First-principles data

tetragonal CaMnO2 (space group P4/mmm, tetragonal) (1/1 SL) was studied in r²SCAN (remark: not the ground state), where its average volume per atom equals 12.4 Å³ per atom.
Within HSEsol, SrPtSnSiGe (space group P4mm) (2 + 2 superlattice) is found to have an average volume per atom of 21.0 Å³ per atom.
Within LDA, tetragonal SrCaGe2N2 (space group P4mm, tetragonal) (1/1 SL) is found to have an average volume per atom of 16.4 Å³ per atom.
Within BEEF-vdW, D019 Ti3Sn (space group P63/mmc, hexagonal) is found to have an average volume per atom of 18.0 Å³ per atom.
Within HSE, rhombohedral NaTaO3 (space group R3c, rhombohedral) is found to have an average volume per atom of 11.9 Å³ per atom. When NaTaO3 (Pnma) is measured, the volume is 12.54 Å³/atom (diffraction).
hexagonal AuIn (space group P63/mmc, hexagonal) was studied in PET-OMAD-S (machine-learned potential), where its average volume per atom equals 22.0 Å³ per atom.
Within AM05, trigonal Li2LaYCu4P4 (space group P-3m1, trigonal) (1/1 SL) is found to have an average volume per atom of 15.0 Å³ per atom.
W2RhCo (space group P4/mmm) was studied in r²SCAN+rVV10, where its average volume per atom equals 13.6 Å³ per atom.